DFT results

crystal & symmetry & functional & V/N [A^3/atom] & expt. \\
\hline
Pd3TlBiS2 & R-3m & r2SCAN & 20.5 & - \\
Nb2SnSb3 & Fmm2 & PBE & 22.4 & - \\
Ag3NbS4 & P-43m & r2SCAN & 27.7 & - \\
KLuF4 & Cmcm & r2SCAN+rVV10 & 18.5 & - \\
Hf2HgB2Te & P-3m1 & r2SCAN+rVV10 & 16.8 & - \\
CsAgMgTe2 & I-4m2 & r2SCAN+rVV10 & 32.9 & - \\
Bi2S3 & R-3m & r2SCAN+D4 & 26.4 & Bi2S3 (Pnma): volume 24.91 Å³/atom (diffraction) \\
TlAsO3 & R-3 & HSE06 & 18.3 & - \\
SnBr2 & Pnma & r2SCAN+rVV10 & 31.2 & - \\
TiBeB & Imma & PBE & 9.9 & - \\
Pt2InBi & P-6m2 & r2SCAN & 21.6 & - \\
SmVO4 & I4_1/amd & r2SCAN & 14.1 & volume 13.89 Å³/atom (diffraction) \\